| Formula | Space group | System | Functional | Remark | Result | observed |
|---|---|---|---|---|---|---|
| WMoS2Se2 | No. 6 | -4.5% biaxial strain in the (001) plane | revPBE | - | theoretical band gap 0.95 eV | WMoS2Se2 (alloy, P63/mmc): optical gap 1.74 eV (nanostructure, UV-Vis absorbance) |
| L10 NiFe | P4/mmm | - | DFT (PBEsol) | - | formation energy -0.06 eV/atom | - |
| CrMn3O8 (chromium manganese oxide) | No. 12 | -0.8% uniaxial strain along [001] | DFT (PBE) | - | longest distance from Cr to its first shell of neighbours 1.903 Å; mean transverse strain 0.364 % | - |
| MgCu2S2 (magnesium copper sulfide) | No. 115 | - | hybrid DFT (HSE06) | - | theoretical band gap 1.41 eV | - |
| Hf2SnSiO8 | No. 119 | - | DFT (PBEsol) | doubtful: two programs disagree under PBEsol | elastic constant C12 114.6 GPa | - |
| WNb2C3 (tungsten niobium carbide) | No. 164 | at 10 GPa | LDA (VWN) | - | density of states within about 0.2 eV of the Fermi level 0.399 states/eV per atom | - |
| W3MoGeSi7 | No. 107 | - | DFT (PBE) | - | density of states within about 0.4 eV of the Fermi level 0.152 states/eV per atom | - |
| ScGaSnO5 | P2/m | - | SevenNet-l3i5 (machine-learned potential) | without LO-TO splitting | highest zone-center phonon 719 cm-1 | - |